olivine-type NaGdGeO₄ by HSE06 -> calculated smallest direct gap 5.54 eV, calculated band gap with SOC 5.42 eV
Mg2CdS3 [Fdd2] by HSE06 -> calculated smallest direct gap 3.57 eV, calculated band gap with SOC 3.55 eV, mass density 3.02 g/cm^3, energy relative to competing phases 15 meV per atom
Ga₂TeSe₂ [#109] by HSE06 -> calculated smallest direct gap 2.66 eV
Mg₂ZrO₄ [#91] by HSE06 -> calculated smallest direct gap 6.38 eV, mass density 4.11 g/cm^3, energy relative to competing phases 50 meV per atom
Ba₂Cu₂S₃ [#12] by HSE06 -> calculated smallest direct gap 1.99 eV
CuIn2S3I [P1] by HSE06 -> calculated smallest direct gap 1.91 eV, calculated band gap with SOC 1.90 eV, mass density 4.49 g/cm^3, energy relative to competing phases 71 meV per atom
KTl₃Se₂ [#12] by HSE06 -> calculated smallest direct gap 1.39 eV, calculated band gap with SOC 0.41 eV
Hf₃GeO₈ [#121] by HSE06 -> calculated smallest direct gap 6.56 eV, calculated band gap with SOC 6.35 eV
HfW₂O₈ [#15] by HSE06 -> calculated smallest direct gap 5.05 eV
HgC₂S₂O₆F₆ [#148] by HSE06+D3 -> calculated smallest direct gap 5.30 eV, calculated band gap with SOC 5.24 eV, mass density 3.37 g/cm^3, energy relative to competing phases 148 meV per atom
La₃Cu₃Bi₄ [#220] by HSE06 -> calculated smallest direct gap 0.59 eV, calculated band gap with SOC 0.25 eV
CsNdCdTe₃ [#63] by HSE06+D3 (remark: 4f levels left out) -> calculated smallest direct gap 2.11 eV, calculated band gap with SOC 1.75 eV
CuGaO₂ [#33] by HSE06 -> calculated smallest direct gap 1.74 eV; vs measured: band gap 1.47 eV (powder, diffuse reflectance absorption edge)
CaGe(BO₃)₂ [#148] by HSE06 -> calculated smallest direct gap 6.94 eV, calculated band gap with SOC 6.70 eV
Cu₂HgGeTe₂S₂ [#5] by HSE06 -> calculated smallest direct gap 0.64 eV, calculated band gap with SOC 0.56 eV
Tl₃NbSe₄ [#217] by HSE06 -> calculated smallest direct gap 2.63 eV, calculated band gap with SOC 2.26 eV
Rb₂TiBr₄F₂ [#139] by HSE06+D3 -> calculated smallest direct gap 2.76 eV, calculated band gap with SOC 2.69 eV, mass density 3.82 g/cm^3, energy relative to competing phases 35 meV per atom
chalcopyrite CuAlSe₂ by HSE06 -> calculated smallest direct gap 2.28 eV, calculated band gap with SOC 2.24 eV; vs measured: band gap 2.67 eV (295 K), band gap 2.67 eV (chalcopyrite, 298 K)
ordered GeTe₀.₇₅S₀.₂₅ [#13] by HSE06 -> calculated smallest direct gap 0.75 eV
calcite CaCO₃ by HSE06 -> calculated smallest direct gap 7.36 eV, mass density 2.68 g/cm^3, energy relative to competing phases -248 meV per atom; vs measured: density 2.71 g/cm³ (calcite, 298 K)
Cu₂MgGeTe₄ [#121] by HSE06 -> calculated smallest direct gap 0.95 eV, calculated band gap with SOC 0.67 eV
Ba₃Sc₂O₆ [#139] by HSE06 -> calculated smallest direct gap 3.43 eV, calculated band gap with SOC 3.43 eV, mass density 5.41 g/cm^3, energy relative to competing phases -12 meV per atom
ZnGaAsS [Pca21] by HSE06+D3 -> calculated smallest direct gap 2.49 eV, calculated band gap with SOC 2.42 eV, mass density 4.87 g/cm^3, energy relative to competing phases 48 meV per atom
InAlO₃ [#194] by HSE06 -> calculated smallest direct gap 4.39 eV, calculated band gap with SOC 4.06 eV
ordered Cd₀.₅Zn₀.₅Te [#115] by HSE06 -> calculated smallest direct gap 1.82 eV
Cu₂ZnSiSeS₃ [#1] by HSE06 -> calculated smallest direct gap 2.68 eV, calculated band gap with SOC 2.67 eV
monoclinic BiScO₃ by HSE06 -> calculated smallest direct gap 4.05 eV, calculated band gap with SOC 3.62 eV
zircon-type TmAsO₄ by HSE06 (remark: 4f levels left out) -> calculated smallest direct gap 6.04 eV, calculated band gap with SOC 6.04 eV
Na₂Ti₆O₁₃ [#12] by HSE06 -> calculated smallest direct gap 4.70 eV, mass density 3.53 g/cm^3, energy relative to competing phases -8 meV per atom; vs measured: band gap 3.5 eV (powder)
CaBi₆O₄(PO₄)₄ [#2] by HSE06 -> calculated smallest direct gap 4.98 eV, calculated band gap with SOC 4.40 eV
AgScSe₂ [#164] by HSE06 -> calculated smallest direct gap 2.21 eV, calculated band gap with SOC 1.39 eV
Ba2PbO3 [P21/c] by HSE06 -> calculated smallest direct gap 3.52 eV, calculated band gap with SOC 3.38 eV